Simulation summary

Dy4GaSbS9 in Aea2 was studied in B3LYP (remark: 4f levels left out), where its computed min. direct gap equals 3.59 eV. As measured, it has a band gap of 2.58 eV (orthorhombic).

Within evGW0, orthorhombic perovskite lanthanum gallate (at the r2SCAN geometry) is found to have a computed min. direct gap of 6.22 eV. Measurements on LaGaO3 (Pnma) find a band gap of 4.4 eV (orthorhombic perovskite).

Within MS2, BaSnS2 in P2_1/c is found to have a computed min. direct gap of 1.89 eV. Experimentally, BaSnS2 (P21/c) has a band gap of 2.4 eV (monoclinic).

orthorhombic germanium monosulfide in Pnma (at the r2SCAN+rVV10 geometry) was studied in DD-r²SCANH with spin-orbit coupling, where its computed min. direct gap equals 1.74 eV. When GeS (Pnma) is measured, the smallest direct gap is 1.6 eV (single crystal, room-temperature absorption).

Ag5SbS4 in Cmc2_1 (at the r2SCAN geometry) was studied in B3LYP (remark: it relaxed far from the starting structure), where its computed min. direct gap equals 1.92 eV. Measurements on Ag5SbS4 (Cmc21) find a band gap of 1.6 eV (stephanite).

lutetium mononitride in Fm-3m was studied in r²SCANh, where its computed min. direct gap equals 1.55 eV. As measured, it has a smallest direct gap of 1.55 eV (optical absorption edge).

cubic BZO (at the r2SCAN geometry) was studied in G0W0 from r²SCAN, where its computed min. direct gap equals 5.46 eV. As measured, BaZrO3 (Pm-3m) has a smallest direct gap of 5.3 eV (cubic perovskite, Gamma-Gamma).

pyrite-type MnTe2 in Pa-3 was studied in HSEsol, where its computed min. direct gap equals 0.69 eV.

mercury(I) sulfate in P2/c was studied in optB88-vdW, where its computed min. direct gap equals 2.63 eV.

BaSm2CuO5 in Pnma was studied in HSEsol (remark: 4f levels left out), where its computed min. direct gap equals 3.67 eV.

Within B3LYP, osmium digermanide in C2/m is found to have a computed min. direct gap of 1.04 eV.

Within revTPSS, tetragonal zircon BVO in I4_1/amd is found to have a computed min. direct gap of 2.66 eV.

Within HSEsol, YAH (yttrium orthoaluminate) is found to have a computed min. direct gap of 5.74 eV.

zinc-blende gallium antimonide (at the r2SCAN+rVV10 geometry) was studied in CAM-B3LYP, where its computed min. direct gap equals 2.85 eV. As measured, it has a band gap of 0.7 eV (ZnS type, 298 K).

Pb2V2O5(SeO3)2 in P-1 was studied in revTPSS, where its computed min. direct gap equals 2.51 eV.

Within QSGW, pyrite-type osmium disulfide (at the r2SCAN geometry) is found to have a computed min. direct gap of 1.41 eV.

Within r²SCAN0, Ca5(BO3)3F in Cm is found to have a computed min. direct gap of 7.12 eV.

NaSmP2S6 in P2_1/c was studied in HSE06 (remark: 4f levels left out), where its computed min. direct gap equals 3.93 eV.

elpasolite cesium sodium bismuth chloride (at the r2SCAN+rVV10 geometry) was studied in evGW0, where its computed min. direct gap equals 6.63 eV.

Within HSEsol, Co4Nb2O9 in P-3c1 is found to have a computed min. direct gap of 3.16 eV.

Pb3(B3O7)(NO3) in Pnma was studied in r2SCAN, where its computed min. direct gap equals 3.56 eV.

Within HSE06, O'3-sodium nickelate in C2/m is found to have a computed min. direct gap of 2.66 eV.

mercury indium selenide in I-4 (at the r2SCAN+rVV10 geometry) was studied in G0W0 from r²SCAN, where its computed min. direct gap equals 1.64 eV. Experimentally, it has a band gap of 1.58 eV (experimental column of Table 2).

CsTa3O6(SeO3)2 in P-3m1 (at the r2SCAN geometry) was studied in evGW0, where its computed min. direct gap equals 5.01 eV.